trigonal Na₂C₁₃(BH₄) in P3
functional: HSE06 hybrid DFT
calculated band gap: 0.00 eV

monoclinic YLaTlRbSe₄ in P2/m
functional: r2SCAN+rVV10
calculated band gap: 1.89 eV

hexagonal CoZrP in P-62m
functional: r2SCAN meta-GGA
calculated band gap: 0.00 eV

rhombohedral MnSrO₃ in R-3m
functional: r2SCAN+U
calculated band gap: 2.38 eV
experiment: MnSrO3 (4H hexagonal perovskite, P63/mmc): band gap = 2.5 eV (film, UV-Vis transmission)

anorpiment (As₂S₃) in P-1
functional: DD-RSH-CAM with spin-orbit coupling
calculated band gap: 3.03 eV
experiment: As2S3 (amorphous): optical gap = 2.4 eV (Tauc gap, bulk glass, approximate)

B20 RuSi
functional: r2SCANh
calculated band gap: 0.73 eV
experiment: band gap = 0.26 eV (electrical transport)

monoclinic Pr₅CaC₂Br₉ in Cm
functional: r2SCAN meta-GGA
remark: 4f levels left out
calculated band gap: 2.13 eV

Sm2O3 in P-3m1
functional: HSE06 hybrid DFT
remark: 4f levels left out
calculated band gap: 5.42 eV
experiment: Sm2O3 (cubic, Ia-3): band gap = 5.0 eV

trigonal Sc₂Cs₂Te₃S in P3m1
functional: HSE06 hybrid DFT
calculated band gap: 1.25 eV

orthorhombic NbCsTeO₆ in Imma
functional: HSE06 hybrid DFT
calculated band gap: 4.17 eV

rhombohedral V₂P₃O₁₂ in R-3
functional: r2SCAN+U
calculated band gap: 0.58 eV

tetragonal Sn₄Au₄Th₃ in I-42m
functional: r2SCAN meta-GGA
calculated band gap: 0.26 eV

tetragonal In₃ScCu₄Si₄S₁₆ in P-4
functional: HSE06 hybrid DFT
calculated band gap: 2.81 eV

trigonal Al₂AgNaO₄ in P-3m1
functional: HSE06 hybrid DFT
calculated band gap: 3.65 eV

cubic Ta₂O₅ in Fm-3m
functional: HSE06 hybrid DFT
calculated band gap: 4.76 eV
experiment: Ta2O5 (phase not stated): band gap = 3.85 eV (crystalline)

rhombohedral TiIn₂ZnO₆ in R3
functional: HSE06 hybrid DFT
calculated band gap: 4.21 eV

tetragonal NbC in P4/mmm
functional: r2SCAN meta-GGA
calculated band gap: 0.00 eV
experiment: NbC (NaCl type, Fm-3m): band gap = 0 eV (a metal, no gap)

rhombohedral Ta₄TeSe₄S₃ in R3m
functional: r2SCAN+D4
calculated band gap: 0.00 eV

tetragonal Zr₃₁SbO₆₄ in I-4m2
functional: HSE06 hybrid DFT
calculated band gap: 2.80 eV

Ba7MgIr8F48 in P1
functional: HSE06 hybrid DFT
calculated band gap: 0.83 eV

TiGe2O6 in C2/c
functional: DD-RSH-CAM with spin-orbit coupling
calculated band gap: 7.14 eV

monoclinic TlIn₂B₃O₉ in C2/c
functional: DD-r2SCANH with spin-orbit coupling
calculated band gap: 4.89 eV

monoclinic SnOHF₃ in P2₁/m
functional: HSE06 hybrid DFT
calculated band gap: 3.62 eV

tetragonal Nb₄SbO₂₀P₃ in P-4
functional: HSE06 hybrid DFT
calculated band gap: 4.35 eV